Task: estimate the r²SCAN result for orthorhombic ZnSb (Pbca) (+2% uniaxial strain along [100], other dimensions held) (remark: without LO-TO splitting).
Answer: highest zone-center phonon frequency 193 cm-1
In experiments on unstrained ZnSb (orthorhombic, Pbca), the highest zone-centre phonon is 195 cm⁻¹ (single crystal, infrared reflectivity).